Calculated properties

According to vdW-DF2, MnNi10 in C2/m (+1.2% uniaxial strain along [010]) has a magnetic moment of 0.78 μ_B/atom. According to PET-OMat-S+D3(BJ) (machine-learned potential), ordered TiFeRhGa₀.₅Al₀.₅ in P4̄m2 has a lowest zone-center optical phonon frequency (negative if imaginary) of 155.1 cm⁻¹. According to r2SCAN, HfMg₂GeO₆ in R3 (+1.2% strain applied along the [0001] axis) has a m_e* of 0.49 m_e. At the PBEsol+DMFT level, CrLi₂NaO₄ in I4̄2m (at 2.5 gigapascals) shows a theoretical band gap of 0.00 eV. In the lab, Ar (solid, Fm-3m) shows a band gap of 13.85 eV (exciton series limit, solidified gas, electron energy loss). At the LDA (VWN) level, hexagonal close-packed argon shows a theoretical band gap of 8.12 eV. At the HSE06 level, AlIn₅As₄Sb₂ in Pmm2 ([010]–[100] shear strain: +3.6%) shows a theoretical band gap of 0.22 eV. According to PBEsol, SnGa₃Zn₄Sr₂ in P4̄m2 (biaxially strained by +1.2% in the (110) plane) has a volume per atom of 21.1 Å³ per atom. According to TASK, CdZn3GeO6 in R3m has a theoretical band gap of 0.86 eV. According to r2SCAN, TiCu₂MgSe₄ in I4̄ has a theoretical lowest direct band-gap energy E_dir of 1.295 eV. At the r2SCAN-L level, GaAl₂CuRu₂ in I4/mmm shows a density of states N(E) averaged over approximately E_F ± 0.4 eV of 0.414 states/eV per atom. At the r2SCAN level, Ca₃AsBrCl₂ in P4/mmm (at the lattice parameters of Ca₃PBrCl₂) shows an isotropic shear modulus μ (Hill approximation) of 29.11 GPa, a Young's modulus (Voigt–Reuss–Hill average) of 72.10 GPa, a c11 of 106.8 GPa, a c12 of 12.99 GPa and a c13 of 14.81 GPa. At the LDA level, TaCuF₆ in C2/m (remark: doubtful: it includes the strain energy of another functional's geometry) shows a ΔE_f of -2.94 eV/atom. According to HSE06, BiCd₂AcO₆ in R3 ((0001) in-plane biaxial strain of -3.6%, no out-of-plane cell relaxation) has a theoretical band gap of 2.51 eV. At the vdW-DF-cx level, Ru₂Ir₃Cr in Amm2 (-1% strain applied along the [010] axis) shows a density of states N(E) averaged over approximately E_F ± 0.2 eV of 0.763 states/eV per atom. At the TPSSh level, GeSi₅ in P2/c (biaxially strained by +2% in the (001) plane) shows a theoretical lowest direct band-gap energy E_dir of 0.783 eV. According to r2SCAN, GaAu₂LaO₄ in C2/m has a m_e* of 0.33 m_e. According to r2SCAN, K2BaMnV2O8 in P-3m1 has a ΔE_f of -2.70 eV/atom. In experiments on KH2PO3S (Cm), a = 6.549, b = 6.317, c = 5.894 Å (293 K, X-ray diffraction, on the paper's own axes). According to r2SCAN, KH₂PO₃S in Cm has a lattice parameter along the a axis of 6.493 Å, a unit cell dimension b of 6.291 Å, a c of 5.894 Å, a ρ of 2.224 g/cm3, an average distance from each atom to its closest neighbor of 1.489 Å and an interaxial angle β in the conventional cell of 109.3 °. At the r2SCAN level, TlPdZrLi in P4̄3m shows a ΔE_f of -0.39 eV/atom. At the SevenNet-0+D3(BJ) (machine-learned potential) level, Ba2CaTe3 in P-3m1 shows a c44 of 23.76 GPa, a Hill-averaged Poisson ratio of 0.303, a longitudinal wave velocity of the polycrystalline aggregate of 3.340 km/s, an aggregate shear-wave velocity V_S of 1.777 km/s and a Debye characteristic temperature from elastic data of 175.6 K. At the PET-OMat-S (machine-learned potential) level, Al₂Mo₅C₃ in R3̄m shows a c44 of 117.0 GPa, a Hill-averaged Poisson ratio of 0.279, a longitudinal wave velocity of the polycrystalline aggregate of 6.722 km/s, an aggregate shear-wave velocity V_S of 3.721 km/s and a Debye characteristic temperature from elastic data of 527.5 K. At the r2SCAN level, palladium(II) selenide (PdSe) in Fm3̄m (remark: doubtful: it includes the strain energy of another functional's geometry) shows a ΔE relative to R3̄m of -18.25 meV atom⁻¹. According to PBEsol, Zn₆Fe in Fm3̄m ((111) in-plane biaxial strain of +3%, no out-of-plane cell relaxation) has a magnetic moment of 0.17 μ_B/atom. According to r2SCAN+rVV10+SOC, Pt₃SnZrSe₁₀ in P3m1 (biaxially strained by +1.6% in the (0001) plane) has a density of states N(E) averaged over approximately E_F ± 0.4 eV of 0.175 states/eV per atom.